Simulation summary

r2SCAN meta-GGA gives Ni₃ZnAl₂ (space group P3̄m1) (spin-unpolarized) a volume of 11.7 Å³/atom.

r2SCAN+rVV10 gives KHgCl3 (space group Pnma) a volume of 26.0 Å³/atom.

r2SCAN meta-GGA predicts that Cs₂NpF₆ (space group P3̄m1) has a volume of 20.9 Å³/atom.

HSE06 hybrid DFT predicts that Tl2WO4 (space group P-3m1) has a volume of 21.1 Å³/atom.

GGA-PBE gives YCu₃O₄ (space group Pm3̄n) a volume of 11.3 Å³/atom.

r2SCAN meta-GGA gives dipotassium ditelluride (space group P6₃/mmc) a volume of 42.1 Å³/atom. Measurements on it find a volume of 42.70 Å³/atom (diffraction).

r2SCAN meta-GGA gives BaBeTe₂ (space group C2/c) a volume of 32.0 Å³/atom.

HSE06 hybrid DFT predicts that LuO(OH) (space group Pnma) has a volume of 10.5 Å³/atom.

r2SCAN meta-GGA predicts that Mn₂Fe₄AlS₈ (space group Amm2) has a volume of 20.3 Å³/atom.

r2SCAN meta-GGA predicts that Mg₃B₂N₄ (space group Ibam) has a volume of 14.5 Å³/atom.

GGA-PBE predicts that delafossite EuCuO₂ has a volume of 16.8 Å³/atom. As measured, it has a volume of 16.23 Å³/atom (diffraction).

r2SCAN meta-GGA gives Mn₅FeGa₂ (space group P4̄m2) a volume of 13.1 Å³/atom.